- hexagonal LiYTa (#194): r²SCAN DOS within ~0.2 eV of EF 1.117 states/eV per atom
- Sn2SSe (P21/m): rev-vdW-DF2 harmonic average of the effective mass of holes over crystal directions 0.381 m₀
- orthorhombic In2B2N3P (#25): rev-vdW-DF2 DOS within ~0.2 eV of EF 0.414 states/eV per atom
- monoclinic PbGe3Si2N8 (#6), uniaxial [010] strain of -1.2%: PBE (remark: doubtful) harmonic average of the effective mass of holes over crystal directions 2.031 m₀
- SnBiSbTe4, nanosheet: HSE06@PBE (remark: doubtful) E_vac − E_VBM 4.9 eV
- trigonal Pd2Te2SeS (#156), ordering with P3m1 symmetry, 12% of pairs unlike: PET-OMat-S (machine-learned potential) (remark: doubtful: it includes the strain energy of another functional's geometry) formation energy per atom -0.2 eV per atom
- 8H-ZnS (P63mc), +4.5% uniaxial strain along [0001]: PET-OMAD-S (machine-learned potential) atomic volume 20 Å3/atom; vs experiment: unstrained ZnS (8-layer polytype, P63mc): volume 19.71 Å³/atom (diffraction)
- hexagonal Mn2AlAs3 (#187): PET-OMat-S (machine-learned potential) elastic tensor component C11 94.54 GPa, elastic tensor component C12 40.13 GPa, elastic tensor component C13 61.99 GPa, elastic tensor component C33 93.16 GPa, elastic tensor component C44 -18.93 GPa
- trigonal ordered Si1.5Ge0.5C (#156): PET-MAD-S 1.6 (machine-learned potential) elastic tensor component C11 253.5 GPa, elastic tensor component C12 80.28 GPa, elastic tensor component C13 66.88 GPa, elastic tensor component C33 252.3 GPa, elastic tensor component C44 -34.39 GPa
- orthorhombic Al3TaO7 (#20): PBEsol electron effective mass m* 0.76 m₀
- monoclinic Y2HfSiO7 (#8): PBE (remark: doubtful: it includes the strain energy of another functional's geometry) formation energy per atom -3.4 eV per atom
- rhombohedral GaYO3 (#167): MACE-MPA-0 (machine-learned potential) (remark: without LO-TO splitting) highest-frequency Γ mode without LO–TO splitting 684 cm^-1
- tetragonal Mo5Ge3 (#140): PBE unit cell dimension a 9.892 Å, unit-cell parameter c 4.994 Å, D_calc 9.482 g cm⁻³, mean nearest-neighbor separation 2.571 Å, shortest Ge–X distance (X in the first shell) 2.497 Å, longest Ge bond length in the first coordination shell 2.839 Å; vs experiment: a = 9.845, c = 4.965 Å (single crystal, single-crystal diffraction)
- trigonal TiTa2AlC2 (#156): PBEsol unit cell dimension a 3.084 Å, unit-cell parameter c 18.71 Å, D_calc 9.928 g cm⁻³, mean nearest-neighbor separation 2.258 Å, shortest Ta–X distance (X in the first shell) 2.138 Å, longest Ta bond length in the first coordination shell 2.224 Å
- monoclinic CaVAsO6 (#8), biaxially strained by -1% in the (001) plane: PBEsol (remark: doubtful) electron effective mass m* 4.41 m₀
- monoclinic AgMnBO3 (#15): PBE+U unit cell dimension a 5.696 Å, lattice parameter b 9.557 Å, unit-cell parameter c 10.77 Å, ∠(a, c) of the conventional cell 93.40 degrees
- monoclinic ScInSi2O7 (#5), biaxially strained by +1% in the (010) plane: SevenNet-l3i5 (machine-learned potential) atomic volume 12 Å3/atom
- alpha-SnO (#129), biaxially strained by +0.8% in the (001) plane: LDA atomic volume 17 Å3/atom; vs experiment: unstrained SnO (P4/nmm): volume 17.46 Å³/atom (diffraction)
- K2PtC2 (P-3m1), +3% biaxial strain in the (11-20) plane: PBEsol unit cell dimension a 5.170 Å, unit-cell parameter c 5.338 Å, D_calc 4.103 g cm⁻³, mean nearest-neighbor separation 2.113 Å, shortest Pt–X distance (X in the first shell) 2.025 Å, longest Pt bond length in the first coordination shell 2.025 Å; vs experiment: unstrained K2PtC2 (P-3m1): a = 5.123 Å (298 K, neutron powder diffraction)
- rhombohedral ordered InP0.5Sb0.5 (#160), external pressure of 2 GPa: PBE atomic volume 30 Å3/atom
- HfSi3C2Ge2 (Cmm2): r²SCAN D_calc 5.594 g cm⁻³, mean nearest-neighbor separation 2.056 Å, unit cell dimension a 6.196 Å, lattice parameter b 7.462 Å, unit-cell parameter c 5.548 Å, average Hf-site bond length (4 nearest neighbors) 2.416 Å
- BiSbSe3 (R3m): PBE+D3(BJ) elastic tensor component C44 29.74 GPa
- cubic PbSn (#221): LDA DOS within ~0.2 eV of EF 0.598 states/eV per atom, Fermi velocity averaged over the Fermi surface 12.99 10⁵ m/s
- tetragonal ordered Ge0.5Si0.5O2 (#141): PBEsol atomic volume 9 Å3/atom
- monoclinic Ta4CoNi3Si4 (#6): MACE-MPA-0 (machine-learned potential) lowest optical phonon frequency at Γ (imaginary shown as negative) 86.41 cm^-1
- ZrGeTe4 (Cmc21), +2.25% shear strain between [100] and [001]: r2SCAN+D3(BJ) ΔE vs. the undeformed cell 1.039 meV atom⁻¹, shear stress σs 0.497 GPa
- Ta2O5 (C2/m), +1% biaxial strain in the (100) plane: optB86b-vdW electron effective mass m* 0.73 m₀
- trigonal ordered Sn0.125Si0.375Ge0.5 (#156), biaxially strained by -0.5% in the (11-20) plane: PBEsol unit cell dimension a 3.999 Å, unit-cell parameter c 13.13 Å, D_calc 4.488 g cm⁻³, mean nearest-neighbor separation 2.420 Å, shortest Sn–X distance (X in the first shell) 2.514 Å, longest Sn bond length in the first coordination shell 2.573 Å
- rock-salt VC (Fm-3m): LDA formation energy per atom -0.6 eV per atom; vs experiment: formation enthalpy -100.83 kJ/mol (298 K)
- tetragonal HfZrTi2O8 (#89), uniaxial [110] strain of -1.5%: PBEsol electron effective mass m* 3.07 m₀
- GaB3N3P (Pmm2): HSE06@PBE computed direct band gap 2.625 eV
- orthorhombic TaMoSe4 (#59): PBE+D3(BJ) atomic volume 20 Å3/atom